{"compound": "SbS2", "space_group": "C2/m", "system": "started as C2/m", "method": "LDA", "computed smallest direct gap [eV]": 1.274}
{"compound": "AlPd3", "space_group": "Fm-3m", "method": "PBEsol+DMFT", "largest lasting moment of a d shell in the paramagnet [μB]": 0.017, "largest instantaneous moment of a d shell [μB]": 0.679, "mass enhancement of the quasiparticles": 1.031}
{"compound": "Ti2Ta2CoAl7", "space_group": "Imm2", "system": "-0.5% biaxial strain in the (001) plane", "method": "PBEsol", "longest distance from Co to its first shell of neighbours [Å]": 2.764, "strain normal to the (001) plane [%]": 0.424}
{"compound": "GaAlS2Se", "space_group": "Cmc21", "method": "rev-vdW-DF2", "hole mass (harmonic mean over directions) [m_e]": 0.725, "median energy of the optical transitions [eV]": 5.622}
{"compound": "blue gold (In2Au)", "system": "+5.4% shear strain between [001] and [110]", "method": "r²SCAN", "mean distance to the nearest neighbour [Å]": 2.812, "shortest distance from In to its first shell of neighbours [Å]": 2.812, "longest distance from In to its first shell of neighbours [Å]": 2.882}
{"compound": "RhCo3Ag3Cu", "space_group": "P-4m2", "system": "-0.75% biaxial strain in the (110) plane", "method": "SevenNet-l3i5 (machine-learned potential)", "volume [Å³/atom]": 14.1}
{"compound": "InAlSb2", "space_group": "R3m", "system": "+2% biaxial strain in the (0001) plane", "method": "r²SCAN", "computed band gap [eV]": 0.70}
{"compound": "SiO2", "space_group": "P21", "experimental value": "SiO2 (P3221): volume 12.56 Å³/atom (298 K, diffraction)", "method": "MS0", "volume [Å³/atom]": 15.4}
{"compound": "bismuth sodium titanate", "space_group": "R3", "method": "PBEsol+U", "remark": "doubtful", "mean electron mass [m_e]": 1.17}
{"compound": "ZrVSe4", "space_group": "P2/m", "method": "rev-vdW-DF2", "net moment [μB/atom]": 0.18}
{"compound": "PdCoCaGe2", "space_group": "I-4m2", "method": "r²SCAN", "lattice constant a [Å]": 4.160, "lattice constant c [Å]": 10.17, "density [g/cm³]": 6.617, "mean distance to the nearest neighbour [Å]": 2.585}
{"compound": "NbWFe2Co8", "space_group": "P-4m2", "system": "+2.25% biaxial strain in the (100) plane, other dimensions held", "method": "r²SCAN", "density of states within about 0.4 eV of the Fermi level [states/eV per atom]": 1.073, "spin polarisation near the Fermi level [%]": -49.95, "largest spin moment on one atom [μB]": 2.997}
{"compound": "V2PtTe6", "space_group": "C2/m", "method": "r²SCAN+D3(BJ)", "energy of formation [eV/atom]": -0.38}
{"compound": "AuPb2O2I", "space_group": "R-3m", "method": "HSE06", "computed smallest direct gap [eV]": 2.719}
{"compound": "Al8Cu3Ru", "space_group": "C222", "system": "+1.2% biaxial strain in the (010) plane", "method": "PBEsol", "remark": "doubtful", "energy relative to the unstrained cell [meV/atom]": 2.160}
{"compound": "CaScSb2", "space_group": "I4/mmm", "system": "+3.6% biaxial strain in the (001) plane, other dimensions held", "method": "HSE06", "computed band gap [eV]": 0.00}
{"compound": "CrCu2Br6", "space_group": "R3", "system": "on the lattice of Cu2CrCl6", "method": "rev-vdW-DF2", "net moment [μB/atom]": 0.23}
{"compound": "Ni2Pd6Fe", "space_group": "Fmmm", "system": "+1.2% biaxial strain in the (001) plane", "method": "EAM (force field)", "energy relative to the unstrained cell [meV/atom]": 1.673, "mean in-plane stress, positive in tension [GPa]": 1.550}
{"compound": "Ge7Si2C", "space_group": "R3m", "system": "at 6 GPa", "method": "PET-MAD-S 1.6 (machine-learned potential)", "volume [Å³/atom]": 18.7}
{"compound": "Fe2NpSi2", "space_group": "I4/mmm", "system": "+4.5% biaxial strain in the (001) plane, other dimensions held", "method": "PBEsol", "lowest optical phonon at the zone centre (negative if imaginary) [cm⁻¹]": 78.51}
{"compound": "V3B4", "space_group": "Immm", "experimental value": "volume 8.52 Å³/atom (diffraction)", "method": "r²SCAN-L", "volume [Å³/atom]": 8.5}
{"compound": "MoNbSiC3", "space_group": "P3m1", "method": "HSE06", "computed band gap [eV]": 0.00}
{"compound": "Cd4HgS3Se2", "space_group": "Imm2", "method": "PBEsol", "computed smallest direct gap [eV]": 0.415}
{"compound": "RuHf2Ge", "space_group": "P21/m", "method": "PBEsol", "lowest optical phonon at the zone centre (negative if imaginary) [cm⁻¹]": 66.42}